First-principles data

SevenNet-l3i5 (machine-learned potential) run on Ag2O (P42/mnm) finished: energy of formation = 0.0 eV per atom [experiment: Ag2O (cubic, Pn-3m): formation enthalpy = -31 kJ/mol (298 K)]
DFT-PBEsol run on Co5PdMn2 (R3m) finished: energy of formation = 0.1 eV per atom
PET-OMat-S (machine-learned potential) run on orthorhombic Na2ZnBr4 (Cmmm, no. 65) finished: energy of formation = -1.4 eV per atom
GAM run on monoclinic Ru7Ga3 (C2/m, no. 12) (remark: doubtful: it includes the strain energy of another functional's geometry) finished: energy of formation = -0.2 eV per atom
BEEF-vdW run on ZrMoSn2S8 (C2/m) (remark: doubtful: it includes the strain energy of another functional's geometry) finished: energy of formation = -0.7 eV per atom
DFT-PBEsol run on tetragonal Ti2Cu3 (I4/mmm, no. 139) finished: energy of formation = -0.1 eV per atom [experiment: formation enthalpy = -46.8 kJ/mol (calorimetry)]
MACE-MPA-0 (machine-learned potential) run on orthorhombic VSTe (I212121, no. 24) finished: energy of formation = -0.3 eV per atom
r²SCAN+D3(BJ) run on orthorhombic In2B4N3As3 (Amm2, no. 38) finished: energy of formation = 0.3 eV per atom
mBEEF run on tetragonal ScPtNS (P4/mmm, no. 123) finished: energy of formation = -0.7 eV per atom
MACE-MPA-0 (machine-learned potential) run on Co3Ge (Fm-3m) finished: energy of formation = 0.0 eV per atom
WC run on K2Ru4As3P (Amm2) (remark: doubtful: it includes the strain energy of another functional's geometry) finished: energy of formation = -0.4 eV per atom
DFT-HSE06 run on trigonal Co6NiGe2Si2 (P3m1, no. 156) (remark: doubtful: it includes the strain energy of another functional's geometry) finished: energy of formation = -0.2 eV per atom
DFT (LDA) run on VNi (Pm-3m) (remark: doubtful: it includes the strain energy of another functional's geometry) finished: energy of formation = 0.1 eV per atom
DFT-r2SCAN run on rhombohedral La2Co2Sn (R-3m, no. 166) finished: energy of formation = -0.1 eV per atom
DFT-HSE06 run on rhombohedral Mn2Co3GaS8 (R-3m, no. 166) (remark: not the ground state) finished: energy of formation = -0.7 eV per atom
DFT-PBEsol run on NiCu15 (P-6m2) finished: energy of formation = 0.0 eV per atom
optB88-vdW run on monoclinic ZrVSi2O7 (C2, no. 5), FM (remark: doubtful: it includes the strain energy of another functional's geometry) finished: energy of formation = -2.9 eV per atom
DFT-r2SCAN run on rhombohedral Ru3Ir2Co2 (R-3m, no. 166) finished: energy of formation = 0.1 eV per atom
DFT-PBEsol run on tetragonal V4Re3 (I4/mmm, no. 139) finished: energy of formation = -0.3 eV per atom
DFT-r2SCAN run on orthorhombic PbGe3Se2Te2 (Fmm2, no. 42) finished: energy of formation = -0.2 eV per atom
SCAN run on hexagonal Mg7Tl (P-6m2, no. 187) finished: energy of formation = -0.1 eV per atom
PET-OMat-S (machine-learned potential) run on In2CuAu3Sn3 (P3m1) finished: energy of formation = -0.1 eV per atom
mBEEF run on Zr6CO2 (P-31m) finished: energy of formation = -1.5 eV per atom
DFT-PBEsol run on Mg5Pd4Pt (P4/mmm) finished: energy of formation = -0.7 eV per atom